Computed values

r²SCAN predicts that α-Ta has an atomic volume of 18.2 A^3/atom. Measurements on it find a volume of 18.01 Å³/atom (diffraction). RPBE gives NbWMo (I4mm, #107) an atomic volume of 16.9 A^3/atom.